First-principles data

[PBEsol+D3(BJ)] cubic SnZnBa2 [Fm-3m]: atomic volume = 32.8 Å³/atom
[HSE12s] monoclinic NiV [P21/m], under uniaxial strain of +0.8% in the [010] direction: atomic volume = 11.5 Å³/atom
[B3LYP+SOC] Nb2Os3Sn2 [R3m]: atomic volume = 18.3 Å³/atom
[DFT (PBEsol)] La2PdZn2 [C2/m]: atomic volume = 21.9 Å³/atom
[r2SCAN meta-GGA] C49 titanium disilicide [Cmcm]: atomic volume = 14.2 Å³/atom [measured: TiSi2 (Fddd): volume = 14.14 Å³/atom (diffraction)]
[rMS-RPBEl] monoclinic Sn2Be2PAs3 [C2]: atomic volume = 22.0 Å³/atom
[r2SCAN meta-GGA] monoclinic Au4SnSiBi4 [Pm], +0.75% (001) biaxial strain: atomic volume = 26.4 Å³/atom
[BEEF-vdW] hexagonal Ni2Nb [P6/mmm]: atomic volume = 13.3 Å³/atom
[r2SCAN meta-GGA] orthorhombic SnBaSSe [Pmm2]: atomic volume = 31.9 Å³/atom
[PET-MAD-S 1.6 (machine-learned potential)] orthorhombic Cd2MgS3 [Cmc21]: atomic volume = 24.4 Å³/atom
[r2SCAN meta-GGA] monoclinic BiInO4 [P2/c], +1.5% (001) biaxial strain: atomic volume = 13.3 Å³/atom
[N12] orthorhombic In2Cu3Au [Amm2]: atomic volume = 15.9 Å³/atom
[DFT (PBEsol)] rhombohedral SnSi3 [R-3m]: atomic volume = 23.3 Å³/atom
[r2SCAN meta-GGA] SrBi2SnO6 [R3]: atomic volume = 15.6 Å³/atom
[DFT (PBEsol)] monoclinic Cd2BN2Cl [C2/c]: atomic volume = 17.3 Å³/atom
[r2SCAN meta-GGA] BaSrAu2Si4P6 [Pm]: atomic volume = 23.0 Å³/atom